First-principles data

Compound; Symmetry; System; Functional; Result; measured
perovskite LaErO₃; -; -; DFT (r2SCAN); bulk elastic modulus 154 GPa; -
BiNbO₄; P1̄; -; DFT (r2SCAN); computed lowest direct bandgap 3.06 eV; optical gap 3.36 eV (at an unstated temperature, by diffuse reflectance, on a polycrystal)
CaAsP₂; P1̄; (0 1 1̄)-oriented surface; DFT (r2SCAN); work function φ 4.9 eV; -
Ca₂ZnN₂; I4/mmm; -; G0W0 with spin-orbit coupling; computed energy gap 1.9 eV; band gap 1.6 eV (crystalline Ca2ZnN2, powder)